Simulation summary

[GGA-PBEsol] Lu₂BiAsO₈ [C2, monoclinic], (001)-plane biaxial strain: -2.4%: computed band gap = 1.42 eV
[r²SCAN] VIr₇ [Fm3̄m, cubic]: computed band gap = 0.00 eV
[HSE06] r-boron nitride [R3m, rhombohedral], -1% strain applied along the [112̄0] axis: computed band gap = 5.35 eV [measured: unstrained BN (3-layer polytype, R3m): optical gap 5.95 eV (8 K, micro-photoluminescence)]
[r²SCAN0+SOC] SbRhF₆ [R3̄, rhombohedral]: computed band gap = 4.49 eV
[B3PW91] yttrium oxytelluride [I4/mmm, tetragonal], ε_biax = +1.6% in the (110) plane, all other strains zero: computed band gap = 2.12 eV
[HISS] α′-Ag₃In [Pm3̄m, cubic], +1% strain applied along the [111] axis: computed band gap = 0.00 eV
[LDA] CaTe₂ [I4/mcm, tetragonal]: computed band gap = 0.00 eV
[HISS] CaCoOS [Cmc2₁, orthorhombic], strained +1.5% in shear between [010] and [100]: computed band gap = 4.07 eV
[LDA] Ti₂Zn [P6̄2m, hexagonal], fixed Ti₂Al cell: computed band gap = 0.00 eV
[HSE06] silver cadmium iodide [I4̄2m, tetragonal], (100)-plane biaxial strain: +1.2%: computed band gap = 2.93 eV
[rMS-RPBEl] MgZnTe2 [P-4m2], 1 + 1 superlattice: computed band gap = 1.80 eV
[HSE06] aluminum nitride [F4̄3m, cubic], 16 GPa: computed band gap = 4.70 eV [measured: AlN (zincblende, F-43m) at ambient pressure: band gap 5.4 eV (0 K)]
[MS0] mercury selenide [Pnma, orthorhombic], (100)-plane biaxial strain: -0.75%: computed band gap = 0.31 eV [measured: unstrained HgSe (F-43m): band gap 0.0 eV (zero-gap material)]
[r²SCAN] antifluorite sodium selenide: computed band gap = 2.68 eV
[HISS] PtPdSe4 [C2/m]: computed band gap = 0.00 eV
[evGW0@PBEsol] BaWSe₄ [I4₁/a, tetragonal]: computed band gap = 2.21 eV